DFT results

Formula, Symmetry, System, Theory, Remark, Result, experiment
vysotskite (palladium sulfide), P42/m, -, PBE, -, shear modulus (Hill average) 32.33 GPa; Young's modulus (Hill average) 88.55 GPa; elastic constant C11 159.9 GPa; elastic constant C12 88.19 GPa; elastic constant C13 85.50 GPa; elastic constant C33 181.3 GPa, -
beta-antimony(III) oxide, -, "(001) biaxial strain, ε = +4.5%", PBEsol, -, mean electron mass 0.57 electron masses, -
rhombohedral Pb2SSe, R-3m, -, PBEsol, -, lattice constant a 4.244 Å; lattice constant c 20.79 Å; density 8.075 g/cm³; mean distance to the nearest neighbour 2.981 Å, -
monoclinic TiTaNbC3, Pm, under +3% shear between [001] and [100], WC, -, density of states within about 0.4 eV of the Fermi level 0.328 states/eV per atom, -
monoclinic Mg4As2BrCl, P2/m, -, PBE, doubtful: the cell's symmetry or starting geometry may have kept it from a lower structure, volume 22.7 Å³ per atom, -
fluorite cerium dioxide, -, "(001) biaxial strain, ε = -0.5%", PBEsol, -, lowest optical phonon at the zone centre (negative if imaginary) 285.2 cm⁻¹; mean electronic relative permittivity 7.792; long-wavelength refractive index (mean over directions) 2.791; birefringence (extraordinary less ordinary index) 0.011, "unstrained CeO2 (cubic, Fm-3m): refractive index 2.2 (at 5000 nm); unstrained CeO2 (fluorite, Fm-3m): electronic permittivity 5.31"
orthorhombic Sn5ZnO6, Pmm2, uniaxially strained by +1% along [010], HSE06@PBE, -, calculated band gap 0.59 eV, -
TaNbP2, Pmm2, +5.4% shear strain between [001] and [010], MS2, doubtful, mean Fermi velocity 3.413 10⁵ m/s, -
hexagonal ScAl3C3, P63/mmc, "(0001) biaxial strain, ε = +2.25%", r²SCAN, -, lattice constant a 3.422 Å; lattice constant c 16.57 Å; density 3.202 g/cm³; mean distance to the nearest neighbour 2.083 Å; shortest distance from C to its first shell of neighbours 1.975 Å; longest distance from C to its first shell of neighbours 2.094 Å, "unstrained ScAl3C3 (P63/mmc): a = 3.355, c = 16.776 Å"
tetragonal RuNiAl2, P4/mmm, uniaxially strained by +1.2% along [001], PBEsol, -, volume 12.6 Å³ per atom, -
C40 tantalum disilicide, P6422, uniaxially strained by -1.5% along [1-100], PBEsol, -, "density of states within about 0.2 eV of the Fermi level 0.375 states/eV per atom; energy relative to the unstrained cell 3.907 meV/atom; uniaxial stress, positive in tension -5.779 GPa", -
orthorhombic SiGe, Ama2, under +3% shear between [001] and [010], Tersoff (force field), -, lowest optical phonon at the zone centre (negative if imaginary) 121.8 cm⁻¹, -
hexagonal zinc selenide (ZnSe), P63/mmc, -, LDA, -, calculated band gap 0.00 eV, ZnSe (F-43m): band gap 2.7 eV (bulk)
trigonal HgCd2STe2, P3m1, fixed HgZn2STe2 cell, PBE, -, mean distance to the nearest neighbour 2.607 Å; mean distance from the Cd site to its first shell of neighbours 2.573 Å, -
hexagonal OsNBr, P-6m2, -, LDA, -, calculated band gap 0.00 eV, -
cubic iron(II) oxide (FeO), Fm-3m, I4/mmm starting geometry, r²SCAN, doubtful: it includes the strain energy of another functional's geometry, energy of formation -1.26 eV per atom, "formation enthalpy -272 kJ/mol, or -1.4098 eV/atom (wustite, 298 K)"
monoclinic MgGeSn2N4, C2, under +4.5% shear between [001] and [010], LDA, -, calculated band gap 0.77 eV, -
tetragonal tungsten phosphide (WP), I41md, -, PET-OMAD-S (machine-learned potential), "doubtful: differences from other cells or methods may come from unequal k-meshes, smearings or other settings", shear modulus (Hill average) 97.81 GPa; Young's modulus (Hill average) 259.2 GPa; elastic constant C11 367.3 GPa; elastic constant C12 222.8 GPa; elastic constant C13 187.6 GPa; elastic constant C33 310.9 GPa, -
ScB2N3, P63/mmc, -, rev-vdW-DF2, -, density 2.684 g/cm³; mean distance to the nearest neighbour 1.720 Å; lattice constant a 2.976 Å; lattice constant c 17.52 Å; mean distance from the Sc site to its 3 nearest neighbours 1.718 Å, -
monoclinic Al2PAs, Cm, "(001) biaxial strain, ε = +1.6%", HSE06@PBE, -, calculated smallest direct gap 2.464 eV, -
trigonal MgCdZn2S4, P3m1, -, HSE06@PBE, -, calculated smallest direct gap 2.581 eV, -
tetragonal niobium phosphide (NbP), I41md, -, revPBE, -, volume 16.1 Å³ per atom, -
TaWSi2C4, P3m1, -1.6% biaxial strain in the (0001) plane, r²SCAN, -, "density of states within about 0.2 eV of the Fermi level 0.370 states/eV per atom; energy relative to the unstrained cell 8.514 meV/atom; mean in-plane stress, positive in tension -7.234 GPa", -
SrZrSe3, P63/mmc, at 1 GPa, RPBE, doubtful, density of states within about 0.2 eV of the Fermi level 0.205 states/eV per atom, -
orthorhombic Cd2Nb, Fddd, -, PBEsol, doubtful, volume 20.5 Å³ per atom, -
Sn4Ge4Se7Te, Pm, -, rVV10, -, calculated band gap 0.68 eV, -
orthorhombic GeSiO4, Cmmm, -, GW (G0W0 from LDA), -, calculated band gap 5.47 eV, -
HgCdSeTe, R3m, -, PBE, -, density of states within about 0.2 eV of the Fermi level 0.518 states/eV per atom; mean Fermi velocity 4.782 10⁵ m/s, -
monoclinic InAl5N6, Cm, -, vdW-DF-cx, doubtful, hole mass (harmonic mean over directions) 0.949 m_e, -
orthorhombic RuAgCu, Imm2, under 3 GPa, PBEsol, -, volume 13.7 Å³ per atom, -
cubic magnesium plumbide (Mg2Pb), Fm-3m, -, r²SCAN+SOC, -, volume 26.4 Å³ per atom, volume 26.62 Å³/atom (diffraction)
titanium disulfide (TiS2), -, "2D sheet, fixed TiSe2 cell", PBEsol, -, electron affinity 5.71 eV, -